{"compound": "monoclinic GaB4P5", "space_group": "Cm", "system": "+3.6% shear strain between [001] and [010]", "method": "WC", "computed smallest direct gap [eV]": 0.565}
{"compound": "orthorhombic Ti2WVSi4", "space_group": "Pmmm", "method": "LDA", "remark": "doubtful: it includes the strain energy of another functional's geometry", "formation energy [eV per atom]": -0.38}
{"compound": "B2 NbRu", "space_group": "Pm-3m", "method": "r2SCAN", "density of states within about 0.2 eV of the Fermi level [states/eV per atom]": 1.566, "mean Fermi velocity [10⁵ m/s]": 3.427}
{"compound": "tetragonal ReWMo2O12", "space_group": "I4mm", "system": "+2.4% uniaxial strain along [001]", "method": "PBEsol", "mean transverse strain [%]": -0.464}
{"compound": "monoclinic PtPd2Cd", "space_group": "C2/m", "system": "+2.25% biaxial strain in the (100) plane", "method": "rSCAN", "density of states within about 0.2 eV of the Fermi level [states/eV per atom]": 0.779, "mean Fermi velocity [10⁵ m/s]": 3.465}
{"compound": "rhombohedral Al2B3N5", "space_group": "R3m", "system": "+3% uniaxial strain along [0001]", "method": "SevenNet-0 (machine-learned potential)", "volume [Å³ per atom]": 7.9}
{"compound": "rhombohedral GdYBi2", "space_group": "R-3m", "method": "PBE", "density [g/cm³]": 8.547, "mean distance to the nearest neighbour [Å]": 3.178, "lattice constant a [Å]": 4.502, "lattice constant c [Å]": 22.05, "mean distance from the Bi site to its 6 nearest neighbours [Å]": 3.183}
{"compound": "Mg2SSe", "space_group": "R3m", "method": "PET-OMat-S (machine-learned potential)", "volume [Å³ per atom]": 25.0}
{"compound": "trigonal Cd2Zn2S3Se", "space_group": "P3m1", "method": "MACE-MPA-0 (machine-learned potential)", "elastic constant C44 [GPa]": 14.16}
{"compound": "rhombohedral NbSbCl", "space_group": "R3m", "method": "PBE+D2", "computed band gap [eV]": 0.00}
{"compound": "germanium", "method": "PBEsol", "remark": "without LO-TO splitting", "highest zone-center phonon [cm⁻¹]": 286, "observed": "highest zone-centre phonon 301 cm⁻¹ (Raman spectroscopy)"}
{"compound": "monoclinic ZrTa3C4", "space_group": "C2/m", "system": "-0.5% biaxial strain in the (001) plane", "method": "r2SCAN", "longest distance from C to its first shell of neighbours [Å]": 2.320, "strain normal to the (001) plane [%]": 0.248}